Calculated properties

LuOPZn in #166, +1.2% uniaxial deformation along [0001] by HSE06 hybrid DFT -> volume 16.1 A^3/atom
Si2Sn in #53, +3% uniaxial deformation along [010] by GFN1-xTB (tight binding) -> volume 25.0 A^3/atom
alpha-CF4 in #15, external pressure of 3 GPa by HSE06+D3 -> volume 10.9 A^3/atom [observed: CF4 (C2/c) at ambient pressure: volume 13.32 Å³/atom (diffraction)]
MoMn3 in Cmcm by DFT (PBEsol) -> volume 11.9 A^3/atom
Rh2Ru3Sc6 in #71 by DFT (PBEsol) -> volume 17.3 A^3/atom
AlPt2Sc2 in #71 by DFT-LDA -> volume 17.4 A^3/atom
Nb3S5Se3Sn in #156 by r²SCAN+rVV10 -> volume 21.5 A^3/atom
Au5Zn3 in #123, external pressure of 10 GPa by r2SCAN meta-GGA -> volume 15.2 A^3/atom
chalcopyrite ZnSiP2 in I-42d, -0.8% biaxial strain in the (001) plane by DFT (PBEsol) -> volume 18.6 A^3/atom
rhombohedral Bi2Se3 in #166, -1.5% uniaxial deformation along [1-100] by PET-OMat-S+D3(BJ) (machine-learned potential) -> volume 28.2 A^3/atom [observed: unstrained Bi2Se3 (R-3m): volume 28.38 Å³/atom (diffraction)]
cinnabar (HgS), (11-20) biaxial strain, ε = +1.5% by DFT-LDA -> volume 21.6 A^3/atom [observed: unstrained HgS (P3221): volume 23.55 Å³/atom (diffraction)]
B19 IrW by BEEF-vdW -> volume 15.2 A^3/atom [observed: volume 14.78 Å³/atom (diffraction)]
MgCd3Se4 in P-4m2 by DFT (PBEsol) -> volume 27.6 A^3/atom
Lu3O3Sb in #12 by DFT (PBEsol) -> volume 17.0 A^3/atom
AlH6LiRb2 in #225 by HSE06 hybrid DFT -> volume 13.1 A^3/atom
Al5NiTiW in #3, +3% uniaxial deformation along [010] by r2SCAN meta-GGA -> volume 14.8 A^3/atom
CdO4SnZn in #10 by r2SCAN meta-GGA -> volume 12.0 A^3/atom
InGaAlN3 in P3m1 by PET-MAD-S 1.6 (machine-learned potential) -> volume 12.4 A^3/atom
AuInSe2 in #166 by DFT (PBEsol) -> volume 27.2 A^3/atom
TaRh in P4/mmm by BEEF-vdW -> volume 16.1 A^3/atom
CKN in #9, external pressure of 1.5 GPa by PBEsol+D3(BJ)-ATM -> volume 19.7 A^3/atom
Ca2S6SnZr in #14 by r2SCAN meta-GGA -> volume 22.3 A^3/atom
Ag2AlCa3 in #123 by DFT-LDA -> volume 23.2 A^3/atom
Zr3NbN in Pm-3m by MS0 -> volume 18.1 A^3/atom
CGeSi in #164, (0001) biaxial strain, ε = -3.6% by GFN1-xTB (tight binding) -> volume 15.1 A^3/atom
BaHfNbO6Pb in #129 by r2SCAN meta-GGA -> volume 13.9 A^3/atom
Co5PtTaTi in #25 by DFT (PBEsol) -> volume 11.9 A^3/atom
MoN2Nb3 in #156 by r2SCAN meta-GGA -> volume 13.3 A^3/atom
InO9W3 in #183 by PET-OMat-S (machine-learned potential) -> volume 14.7 A^3/atom
delafossite AgInO2 in #166, (11-20) biaxial strain, ε = -2% by HSE06 hybrid DFT -> volume 14.5 A^3/atom [observed: unstrained AgInO2 (R-3m): volume 14.63 Å³/atom (diffraction)]
CH3F2NOS in #2 by r²SCAN+D3(BJ) -> volume 11.1 A^3/atom
Ca4Ni4Cd in C2/m by HSE06 hybrid DFT -> volume 21.3 A^3/atom